Simulation summary

r2SCAN+D3(BJ) gives Zn (space group C2/m) a volume of 14.0 Å³/atom. In experiments on Zn (P63/mmc), the volume is 15.21 Å³/atom (diffraction).

TM predicts that delafossite CuInO2 has a volume of 13.8 Å³/atom. When it is measured, the volume is 13.60 Å³/atom (diffraction).

DFT (PBEsol) gives Ga7As4Sb3 (space group R3m) (at 2 GPa) a volume of 24.4 Å³/atom.

SevenNet-0 (machine-learned potential) predicts that Ba2Mg3O5 (space group #71) has a volume of 14.8 Å³/atom.

r2SCANh gives Mg5CdS2Se2Te2 (space group #1) a volume of 27.4 Å³/atom.

SevenNet-l3i5 (machine-learned potential) gives SnGe4Se4Te (space group R3m) (+0.75% biaxial strain in the (0001) plane) a volume of 25.8 Å³/atom.

PET-OMat-S (machine-learned potential) gives VPt3 (space group #221) (+1% uniaxial deformation along [111]) a volume of 15.1 Å³/atom. When unstrained VPt3 (Pm-3m) is measured, the volume is 14.59 Å³/atom (diffraction).

SOGGA gives RbMgAuSe2 (space group Cmme) a volume of 27.0 Å³/atom.

DFT (r2SCAN) predicts that Ba4CuAuO4Cl2 (space group C2/m) has a volume of 25.5 Å³/atom.

DFT (r2SCAN) gives Ta2VSi2Ge (space group Cmmm) a volume of 15.1 Å³/atom.

hybrid DFT (HSE06) gives Ti5Cu (space group Cmmm) a volume of 16.3 Å³/atom.

DFT (PBEsol) predicts that rock-salt ZrO (space group Fm-3m) has a volume of 11.7 Å³/atom. Experiment gives it a volume of 12.33 Å³/atom (diffraction).